DFT results

TlInSSe [No. 123], pressure: 0.5 GPa | WC | density of states within about 0.2 eV of the Fermi level 0.492 states/eV per atom | mean Fermi velocity 7.335 10⁵ m/s
PtFe [No. 123], lattice parameters set to MnFe values | AM05 | density of states within about 0.2 eV of the Fermi level 1.153 states/eV per atom | mean Fermi velocity 5.263 10⁵ m/s | largest spin moment on one atom 0.000 μB [expt.: unstrained PtFe (CuAuI type, P4/mmm): ordered moment = 2.8 μB (for Fe, 300 K, ordered, moment parallel to c, neutron diffraction)]
ZnIn [Pmma] | PBEsol | density of states within about 0.2 eV of the Fermi level 0.389 states/eV per atom | mean Fermi velocity 11.83 10⁵ m/s
CoCu [No. 156], ε_biax = -0.75% in the (0001) plane | WC | density of states within about 0.2 eV of the Fermi level 0.708 states/eV per atom | spin polarisation near the Fermi level -51.19 % | largest spin moment on one atom 1.638 μB
MnCoNi2 [No. 47], ε_biax = -2.4% in the (001) plane | r2SCAN (remark: not the ground state) | density of states within about 0.2 eV of the Fermi level 0.508 states/eV per atom | mean Fermi velocity 4.491 10⁵ m/s | spin polarisation near the Fermi level -47.79 % | largest spin moment on one atom 3.506 μB
Ga4C [No. 215], pressure: 8 GPa | r2SCAN | density of states within about 0.2 eV of the Fermi level 0.287 states/eV per atom
HfNb3Si4 [Pmmm], at 16 GPa | PBEsol | density of states within about 0.2 eV of the Fermi level 0.467 states/eV per atom
RuCo2Cu [No. 12] | PBEsol (remark: not the ground state) | density of states within about 0.2 eV of the Fermi level 1.478 states/eV per atom | mean Fermi velocity 2.116 10⁵ m/s | spin polarisation near the Fermi level -11.48 % | largest spin moment on one atom 1.153 μB
HfZrW2P4 [No. 25], -2.25% (010) biaxial strain, out-of-plane dimension fixed | PBE (remark: doubtful) | density of states within about 0.2 eV of the Fermi level 0.131 states/eV per atom
Sr2TiMnO6 [No. 123], +1.6% (001) biaxial strain, out-of-plane dimension fixed | PBE (remark: not the ground state; doubtful) | density of states within about 0.2 eV of the Fermi level 0.123 states/eV per atom | spin polarisation near the Fermi level 43.22 %
TaNb2HfC3 [R3m], on the lattice of TaNb2VC3 | PBE | density of states within about 0.2 eV of the Fermi level 0.381 states/eV per atom
Co4NiAl5 [No. 83], ε_biax = -2.4% in the (001) plane | TPSS | density of states within about 0.2 eV of the Fermi level 0.437 states/eV per atom | spin polarisation near the Fermi level 40.90 % | largest spin moment on one atom 0.353 μB
NdGeSi [No. 74] | PBE | density of states within about 0.2 eV of the Fermi level 1.371 states/eV per atom | spin polarisation near the Fermi level 65.64 % | largest spin moment on one atom 3.100 μB
Fe2PtNi [No. 12] | RPBE | density of states within about 0.2 eV of the Fermi level 0.847 states/eV per atom | mean Fermi velocity 3.165 10⁵ m/s | spin polarisation near the Fermi level -60.58 % | largest spin moment on one atom 2.814 μB
B2 CoSi | PBE | density of states within about 0.2 eV of the Fermi level 0.839 states/eV per atom | mean Fermi velocity 2.507 10⁵ m/s | spin polarisation near the Fermi level -56.72 % | largest spin moment on one atom 0.590 μB | energy relative to the P213 structure 203.0 meV/atom
GaBSb2 [No. 156] | WC | density of states within about 0.2 eV of the Fermi level 0.106 states/eV per atom
TaNb2C3 [Immm] | PBEsol | density of states within about 0.2 eV of the Fermi level 0.322 states/eV per atom
TaVS5 [No. 107] | PBE | density of states within about 0.2 eV of the Fermi level 0.609 states/eV per atom
TaAs2 [No. 180] | LDA (VWN) | density of states within about 0.2 eV of the Fermi level 0.537 states/eV per atom
SrCaRu2O6 [No. 121], uniaxial [100] strain of +3% | PBE | density of states within about 0.2 eV of the Fermi level 0.509 states/eV per atom | spin polarisation near the Fermi level -42.21 % | largest spin moment on one atom 1.313 μB | energy relative to the unstrained cell 5.205 meV/atom | uniaxial stress, positive in tension 4.700 GPa
Rh [Fm-3m] | LDA | density of states within about 0.2 eV of the Fermi level 1.217 states/eV per atom | mean Fermi velocity 6.431 10⁵ m/s | shear modulus (Hill average) 184.2 GPa | Young's modulus (Hill average) 463.3 GPa | elastic constant C11 502.2 GPa | elastic constant C12 226.2 GPa [expt.: shear modulus = 153 GPa, Young's modulus = 379 GPa (fcc), C11 = 412.6 GPa (single crystal, 300 K), C12 = 194 GPa (fcc, 300 K)]
Al | PBE+SOC | density of states within about 0.2 eV of the Fermi level 0.394 states/eV per atom | mean Fermi velocity 14.94 10⁵ m/s
WMo2 [No. 69], uniaxial [001] strain of +1% | LDA | density of states within about 0.2 eV of the Fermi level 0.548 states/eV per atom | mean Fermi velocity 7.783 10⁵ m/s
Mo2Co [No. 225] | LDA (remark: not the ground state) | density of states within about 0.2 eV of the Fermi level 1.390 states/eV per atom | mean Fermi velocity 3.194 10⁵ m/s | spin polarisation near the Fermi level 4.18 %
CsCl-type TaRu | MS2 | density of states within about 0.2 eV of the Fermi level 1.437 states/eV per atom | mean Fermi velocity 3.182 10⁵ m/s
NaTl-type LiZn [Fd-3m] | r2SCAN | density of states within about 0.2 eV of the Fermi level 0.293 states/eV per atom | mean Fermi velocity 10.61 10⁵ m/s
ordered SnS0.5Se1.5 [No. 156] | PBE+D3(BJ) | density of states within about 0.2 eV of the Fermi level 0.409 states/eV per atom
Ti2HfMoSi4 [No. 25] | r2SCAN | density of states within about 0.2 eV of the Fermi level 0.566 states/eV per atom
LiCoSc2 [Fm-3m] | LDA | density of states within about 0.2 eV of the Fermi level 0.651 states/eV per atom | mean Fermi velocity 3.844 10⁵ m/s | shear modulus (Hill average) 30.72 GPa | Young's modulus (Hill average) 83.22 GPa | elastic constant C11 164.2 GPa | elastic constant C12 60.70 GPa
NiSi [No. 59], [010] axis strained by +3.6%, remaining dimensions unchanged | PBE | density of states within about 0.2 eV of the Fermi level 0.302 states/eV per atom | mean Fermi velocity 5.616 10⁵ m/s | energy relative to the unstrained cell 9.444 meV/atom | uniaxial stress, positive in tension 7.288 GPa
Pb2HfRuO6 [P4/mmm] | PBE | density of states within about 0.2 eV of the Fermi level 0.470 states/eV per atom
Co5Pt2Cu [P3m1], +1.5% biaxial strain in the (0001) plane, other dimensions held | PBE | density of states within about 0.2 eV of the Fermi level 0.915 states/eV per atom | spin polarisation near the Fermi level -63.50 % | largest spin moment on one atom 1.891 μB